First-principles data

Compound	Space group	Case	Method	Result	experiment
Hg₂MgSSe₂	Cmc2₁	-	PET-MAD-S 1.6 (machine-learned potential)	lowest zone-center optical phonon frequency (negative if imaginary) 20.54 cm-1	-
Sr₃Sb₂O₈	R-3m	biaxial ε_∥ = +2%, (0001) plane	r2SCAN	calculated minimum vertical band gap 3.305 eV	-
Mo₇V	P4/mmm	-	PET-OMat-S (machine-learned potential)	elastic tensor component C44 86.55 GPa; Poisson's ratio ν_H in the Hill approximation 0.311; longitudinal sound velocity v_l (polycrystalline) 6.283 km/s; transverse acoustic velocity v_T in polycrystalline form 3.291 km/s; Debye temperature from elastic wave velocities 439.7 K	-
PdPt4	C2/m	-0.5% uniaxial strain along [010]	r2SCAN	distance from palladium to the furthest atom in its first coordination sphere 2.797 Å; ⟨ε_⊥⟩ 0.198 %	-
La2NiZnO6	R-3	-	LDA	conduction-band effective mass 1.61 m₀	-
InNi₄	Imma	-	PBEsol	cell volume per atom 12.2 Å^3/atom	-
ZnPd₂Co	P4mm	-	PBEsol	formation energy from the elements -0.13 eV atom⁻¹	-
TiSn₂O₄	P4₂/mbc	-	B3LYP	calculated minimum vertical band gap 2.657 eV	optical gap 1.5 eV (roughly, the onset of the photovoltage, at an unstated temperature, by surface photovoltage spectroscopy, on a powder)